Calculated properties

crystal	space group	case	method	result	expt.
Bi2PbAgRb4	Pma2	-	r2SCAN+rVV10	formation energy -0.38 eV/atom	-
Ag5KSe	P-3	-	r2SCAN+rVV10	spin polarisation of the current, negative for the minority spin 0.0 %; root-mean-square Fermi velocity 9.37 10⁵ m/s; lowest plasma frequency of any direction 3.14 eV; resistivity times mean free path 26.2 10⁻¹⁶ Ω m²; resistivity times mean free path, along the best axis 21.7 10⁻¹⁶ Ω m²; resistivity times mean free path, along the worst axis 44.5 10⁻¹⁶ Ω m²	-
K2GeTeO6	P-31c	-	HSE06+D3	computed least direct gap 5.19 eV; density 4.53 g/cm³; energy above competing phases -19 meV/atom	-
tetragonal BiOCl	P4/nmm	-	DD-RSH-CAM with spin-orbit coupling	computed band gap 3.76 eV	band gap = 3.4 eV (optical gap)
rubidium hexafluoroantimonate	R-3	-	r2SCAN+rVV10	density 4.35 g/cm³; energy above competing phases -271 meV/atom; cohesive energy 3.95 eV/atom	-
PdAs2H	Pmna	-	r2SCAN	formation energy -0.06 eV/atom	-
LiGeSbTe3	P3m1	gap: own, wavelength: 589, thickness: 500	r2SCAN+rVV10 with independent particles and r2SCAN+rVV10's gap, at long wavelengths	long-wave refractive index by independent particles 5.24; long-wave birefringence by independent particles 0.516	-
Bi5AgTe8	C2/m	-	r2SCAN+rVV10	net magnetic moment 0.00 μB/atom	-
ScTlS2	R-3m	-	r2SCAN+rVV10	net magnetic moment 0.00 μB/atom	-
ZrAg2Cl6	P-31m	-	r2SCAN+D4	net magnetic moment 0.00 μB/atom	-
BePt2Mg	P4/mmm	-	r2SCAN	phonon-limited resistivity at 300 K along the best direction in r2SCAN 3.72 μΩ cm; ratio of the highest to the lowest resistivity by direction in r2SCAN 1.1; phonon-limited resistivity at 77 K by Ziman's formula in r2SCAN 0.61 μΩ cm; rise of the phonon-limited resistivity with temperature at 300 K 0.38 % per K; Drude lifetime of the electrons at 300 K in r2SCAN 22.5 fs; plasma energy in r2SCAN 7.40 eV	-
germanium diiodide	R-3m	-	r2SCAN+D4	density 4.96 g/cm³; energy above competing phases -25 meV/atom	-
Pt2RbB2	I4/mmm	-	r2SCAN, for the best-conducting or the mean polarisation	energy of the lowest plasmon for the best-conducting or the mean polarisation 11.93 eV	-
CoLaBN	P4/nmm	-	r2SCAN	density 7.24 g/cm³; energy above competing phases 21 meV/atom; cohesive energy 5.88 eV/atom; states at Fermi level 0.19 per eV per atom	-
TiNb3	Cmcm	-	isotropic Eliashberg theory in PBEsol	superconducting temperature by isotropic Eliashberg theory 14.4 K	Nb0.75Ti0.25 (alloy, bcc, Im-3m): superconducting temperature = 10 K
La5NS4	R-3m	-	r2SCAN	net magnetic moment 0.00 μB/atom	-
In4Mg5Li6Cl20	C2/m	-	HSE06	computed least direct gap 4.16 eV	-
Li2WO6Te	R3	-	HSE06	computed least direct gap 4.61 eV	-
zinc indium telluride	I-4	temperature: 300, bands: hse06, carriers: electrons, doping: 19	strained cells' stresses (r2SCAN+rVV10)	longitudinal modulus, as AMSET was given it 55 GPa	-
Ni2BaP2	I4/mmm	-	r2SCAN	formation energy -0.88 eV/atom	-
Na3TlF6	P21/c	-	r2SCAN	volume 13.9 Å³/atom	-
KIO3	Pna21	-	r2SCAN	net magnetic moment 0.00 μB/atom	-
Al2IrRh	Fm-3m	-	phonons alone in PBEsol, at 300 K	mean free path of electrons at 300 K 57.2 nm	-
Be4Ru4LaCa	P4/mmm	-	r2SCAN+rVV10	net magnetic moment 0.00 μB/atom	-
ordered PtGa0.5Al1.5	Pn-3m	-	r2SCAN+rVV10	net magnetic moment 0.00 μB/atom	-
Mg5NaAs	P4/nmm	-	r2SCAN+rVV10	highest plasma frequency of any direction 4.99 eV; difference between the highest and the lowest plasma frequency 3.27 eV	-
VGeAs	P4/nmm	-	r2SCAN	volume 15.2 Å³/atom	-
Bi2SnBa2	Immm	-	r2SCAN+rVV10	volume 37.6 Å³/atom	-
ilmenite sodium bismuthate(V)	-	-	derived from G0W0@r2SCAN (with r2SCAN's spin-orbit coupling added)	computed mismatch between 2.3 eV and the gap by G0W0 with spin-orbit coupling 0.76 eV	-
ZnLa2O4	P-3m1	-	r2SCAN	net magnetic moment 0.00 μB/atom	-
CuInSi2P4	I-4	temperature: 300	Boltzmann equation in PET-MAD, on a structure that the potential relaxed and DFT didn't	share of the lattice thermal conductivity that is tunnelling between modes at 300 K by the Boltzmann equation in a learned potential 0.0 %; share of the heat-carrying phonons' scattering that is by four-phonon collisions at 300 K by the Boltzmann equation in a learned potential 9 %; free path beyond which half of the heat is carried at 300 K by the Boltzmann equation in a learned potential 291.1 nm	-
BiPoBr	P-3m1	-	HSE06	computed band gap 1.15 eV	-